| Compound | Space group | Case | experiment | Functional | Remark | Theoretical band-gap energy [eV] |
|---|---|---|---|---|---|---|
| titanium oxide TiO | P6̄m2 | - | - | SCAN | - | 0.00 |
| aluminum gallium nitride AlGaN₂ | P4/mmm | - | - | HSE06@PBE | - | 2.36 |
| GeSb₂SeTe₃ | - | sheet, -0.5% biaxial strain in its plane | - | DFT-PBEsol | - | 0.26 |
| NaCl-type AgCl | - | +2.4% biaxial strain in the (111) plane, other dimensions held | unstrained AgCl (Fm-3m): band gap = 3.2 eV (298 K) | PBE+D3(BJ) | - | 0.89 |
| tetragonal PbTiO₃ | - | - | - | GW (G₀W₀@LDA) | - | 3.20 |
| copper cobalt tin sulfide Cu₂CoSnS₄ | Fmm2 | - | - | WC | - | 0.00 |
| LiSb₃S₈ | P2₁/c | at 3 GPa | - | HSE06@PBE | - | 0.90 |
| Ni₂PCl | P4̄m2 | +0.8% biaxial strain in the (110) plane | - | DFT-PBE | - | 0.00 |
| Sn₆Bi₃I₂Cl | C2/m | at 0.5 GPa | - | DFT-PBE | - | 0.00 |
| aluminum nitride AlN | P6₃/mmc | - | AlN (P63mc): band gap = 6.1 eV | GW (G₀W₀@PBE) | - | 6.22 |
| fcc Ba | - | - | Ba (Im-3m): band gap = 0 eV (a metal, no gap) | PBEsol+D3(BJ) | - | 0.00 |
| VSbO5 | Amm2 | +6.75% shear strain between [001] and [010] | - | DFT (LDA) | doubtful | 0.63 |
| ScInN2 | R-3m | -3% uniaxial strain along [0001] | - | HSE03 | - | 3.00 |
| CaSrNF | R3m | - | - | DFT-PBE | - | 1.92 |
| Li₂Sr₂CTe | Pmn2₁ | - | - | GLLB-SC | - | 1.74 |
| orthorhombic YAlO₃ | - | - | - | DFT-PBE | - | 5.70 |